Simulation summary

Q: What does DFT (PBE) give for NbTa2TiC4 in P2/m?
A: The theoretical electronic band gap is 0.00 eV.

Q: What does DFT (PBEsol) give for Ir3CoZr4Sb4 in P-43m (remark: doubtful)?
A: The relative permittivity εr (electronic contribution, averaged over directions) is 16.57 and the directionally averaged long-wavelength refractive index is 4.071.

Q: What does DFT (PBEsol) give for β-trisilicon tetranitride in P6_3/m (remark: without LO-TO splitting)?
A: The maximum zone-center phonon frequency (no LO-TO splitting) is 1040 1/cm.
Experiment gives it a highest zone-centre phonon of 1047 cm⁻¹ (Raman).

Task: estimate the rSCAN result for NaBaNbBiO6 in F-43m (at 8 GPa).
Answer: density of electronic states g(E) within roughly 0.2 eV on either side of the Fermi level 0.158 states/eV per atom

Task: estimate the DFT (PBE) result for InAu in P3m1 (remark: doubtful).
Answer: mean carrier speed at the Fermi energy 8.465 10⁵ m/s

Q: What does rSCAN give for SnCuAu2 in C2/m (external pressure of 0.5 GPa)?
A: The theoretical electronic band gap is 0.00 eV.

Q: What does DFT (r2SCAN) give for Mn3LiNaO7 in Fmmm?
A: The largest local magnetic moment (spin contribution) is 2.900 μ_B.

Task: estimate the DFT (r2SCAN) result for PtIrSi2 in Pmc2_1.
Answer: theoretical electronic band gap 0.00 eV

Task: estimate the SevenNet-l3i5 (machine-learned potential) result for TiO (titanium(II) oxide) in P6_3/mmc.
Answer: average volume per atom 9.8 Å3/atom
Measurements on TiO (Fm-3m) find a volume of 9.11 Å³/atom (diffraction).

Task: estimate the DFT (LDA) result for a two-dimensional (2D) nanosheet of ReMoS4.
Answer: density of electronic states g(E) within roughly 0.2 eV on either side of the Fermi level 0.556 states/eV per atom

Q: What does DFT (PBE) give for Pt2Cu2InAl in P-6m2?
A: The average volume per atom is 15.0 Å3/atom.

Q: What does DFT (PBE) give for Ta2O5 (tantalum(V) oxide) in Pbam ((010)-plane biaxial strain: +2.4%, cell clamped out of plane) (remark: doubtful)?
A: The directionally averaged hole effective mass (harmonic mean) is 4.920 m_e.

Q: What does r²SCAN+D3(BJ) give for Sn5MgO6 in Pm?
A: The average volume per atom is 18.1 Å3/atom.

Q: What does DFT (PBE) give for Mo3WS7Se in P3m1?
A: The theoretical direct band gap is 1.223 eV.

Q: What does MACE-MPA-0 (machine-learned potential) give for CuRb4PBr3 in P-6m2 (external pressure of 2 GPa)?
A: The average volume per atom is 37.4 Å3/atom.

Q: What does PET-OMat-S (machine-learned potential) give for a two-dimensional (2D) nanosheet of ZrHfSiGeTe8?
A: The ΔHf is -0.47 eV per atom.

Task: estimate the DFT (LDA) result for GaBNAs in P-6m2.
Answer: directionally averaged hole effective mass (harmonic mean) 0.195 m_e

Task: estimate the DFT (PBE) result for Ni3AuAg2 in P-3m1.
Answer: ρ 11.43 g cm⁻³, mean distance to the closest neighbouring atom 2.637 Å, unit-cell parameter a 4.323 Å, cell parameter along the c axis 5.287 Å and avg. NN distance at the Ag site (14 neighbors) 2.821 Å

Q: What does DFT (r2SCAN) give for Au4Co2Pd3Sb3 in P3m1?
A: The net spin moment is 0.33 μB/atom.

Task: estimate the DFT (PBEsol) result for ordered Ga0.5Al1.5O3 in R-3 ((0001)-plane biaxial strain: +2%, cell clamped out of plane).
Answer: E(ε) − E(0) 11.72 meV atom⁻¹ and half-trace of the in-plane stress tensor (compression negative) 10.01 GPa

Task: estimate the hybrid DFT (HSE06) result for ordered Hf0.5Zr0.5Cl4 in P2 (external pressure of 8 GPa).
Answer: theoretical electronic band gap 4.13 eV

Task: estimate the Stillinger-Weber (force field) result for ZnCd2S3 in Imm2 (external pressure of 6 GPa).
Answer: average volume per atom 21.4 Å3/atom

Q: What does DFT (PBEsol) give for C54 titanium digermanide ((001)-plane biaxial strain: -2.25%)?
A: The theoretical electronic band gap is 0.00 eV.
In experiments on unstrained TiGe2 (Fddd), the band gap is 0 eV (metallic, no gap).

Q: What does MACE-MPA-0 (machine-learned potential) give for NbTaAl4 in Imma?
A: The ΔHf is -0.29 eV per atom.

Q: What does PET-OMat-S (machine-learned potential) give for MgAl2O4 (magnesium aluminum oxide) in Imma ((010)-plane biaxial strain: +2.4%)?
A: The E(ε) − E(0) is 14.43 meV atom⁻¹ and the half-trace of the in-plane stress tensor (compression negative) is 9.536 GPa.

Task: estimate the r²SCAN+rVV10 result for Nb2PbLi2O7 in I4/mmm.
Answer: theoretical direct band gap 2.648 eV

Task: estimate the DFT (r2SCAN) result for CuAu-ordered GaAs0.5Sb0.5 ((001)-plane biaxial strain: +2.4%) (remark: without LO-TO splitting).
Answer: maximum zone-center phonon frequency (no LO-TO splitting) 235 1/cm

Q: What does DFT (r2SCAN) give for GeSi2O6 in C222 ((100)-plane biaxial strain: +1.2%) (remark: doubtful)?
A: The directionally averaged hole effective mass (harmonic mean) is 2.742 m_e.

Task: estimate the DFT (r2SCAN) result for Ti3HfC2N2 in Pmm2 (under uniaxial strain of -1.5% in the [010] direction).
Answer: theoretical electronic band gap 0.00 eV

Task: estimate the PBE+D3 result for ordered InSe0.5S0.5 in Pmn2_1 ((001)-plane biaxial strain: -0.8%).
Answer: electron band mass 0.29 m_e

Q: What does DFT (LDA) give for MgSiN2 (magnesium silicon nitride) in R-3m?
A: The ΔHf is -1.32 eV per atom.

Q: What does DFT (LDA) give for Ga6VNb in C2/m?
A: The density of electronic states g(E) within roughly 0.2 eV on either side of the Fermi level is 0.240 states/eV per atom.